When Lu4AsP3 (space group Pm-3m) is calculated with GGA-PBEsol, the mass density is 8.709 g/cm³, the mean nearest-neighbour distance is 2.745 angstrom, the length of lattice vector a is 5.490 angstrom and the average distance from the Lu site to its 6 nearest neighbors is 2.745 angstrom.
We ran mBJ on Cd3HgSe2Te2 (space group Amm2) and found that its calculated lowest direct band-gap energy E_dir is 1.008 eV.
When CuOY3 (space group P4/mbm, tetragonal) is calculated with r²SCAN, the R(589 nm) is 51.21 %, the real refractive index (589 nm) is 2.288, the 589 nm extinction coefficient is 2.819, the real refractive index (193 nm) is 1.328 and the 193 nm extinction coefficient is 1.541.
We ran GGA-PBEsol on Au3CoIn3Sn (space group Pmm2, orthorhombic) (non-spin-polarized) and found that its cell volume per atom is 19.4 A^3/atom.
We ran PET-OMat-S (machine-learned potential) on AgAuNiPd3 (space group P-6m2, hexagonal) and found that its Hill shear modulus is 22.92 GPa, its Hill-averaged Young's modulus is 65.23 GPa, its elastic constant C11 is 195.3 GPa, its elastic constant C12 is 161.0 GPa, its elastic constant C13 is 68.11 GPa and its elastic constant C33 is 280.5 GPa.
When CrO4Rb3 (space group I-42m, tetragonal) (using the K3CrO4 cell parameters) is calculated with GGA-PBEsol, the mean nearest-neighbour distance is 2.073 angstrom and the average distance from the Rb site to its 4 nearest neighbors is 2.700 angstrom.
We ran r2SCAN-L on OTi6 (space group P-31m, trigonal) and found that its cell volume per atom is 15.2 A^3/atom. Measurements on it find a volume of 15.43 Å³/atom (diffraction).
We ran r²SCAN on CdMg4O6Zn (space group C2, monoclinic) (uniaxially strained by +2% along [010], zero transverse strain) and found that its reciprocal of the direction-averaged inverse hole effective mass is 0.962 m₀, its E(ε) − E(0) is 3.568 meV per atom and its uniaxial stress (tension positive) is 5.878 GPa.